Calculated properties

- NiCu2Al3 in P4/mmm: SevenNet-0 (machine-learned potential) (remark: doubtful: it relaxed to a cell whose proportions differ from the given one's by over 8%) elastic constant C44 23.51 GPa, Poisson's ratio (Hill average) 0.405, longitudinal speed of sound in a polycrystal 5.294 km/s, transverse speed of sound in a polycrystal 2.118 km/s, elastic Debye temperature 303.6 K
- trigonal SrZn2Sb2 in P-3m1, +2.4% uniaxial strain along [1-100]: rev-vdW-DF2 computed band gap 0.00 eV [experiment: unstrained SrZn2Sb2 (P-3m1): band gap = 0.27 eV (polycrystal, thermal gap from the Seebeck maximum)]
- tetragonal Zr6IrCo in I4/mmm: DFT-PBEsol energy of formation -0.31 eV per atom
- HgAt2 in I-42d: PET-MAD-S 1.6 (machine-learned potential) volume 44.7 Å³ per atom
- monoclinic LiGe2P3 in Cm: DFT-PBEsol (remark: doubtful: it relaxed to a cell whose proportions differ from the given one's by over 8%) volume 19.9 Å³ per atom
- rhombohedral AgRbSn2O3 in R-3m: DFT (r2SCAN) energy of formation -1.11 eV per atom
- tetragonal Sr3In2O6 in I4/mmm, +1.5% biaxial strain in the (001) plane, other dimensions held: DFT (r2SCAN) computed band gap 1.34 eV
- orthorhombic FeSnPb in Ima2, on the lattice of RuSnPb: DFT-PBEsol computed band gap 0.00 eV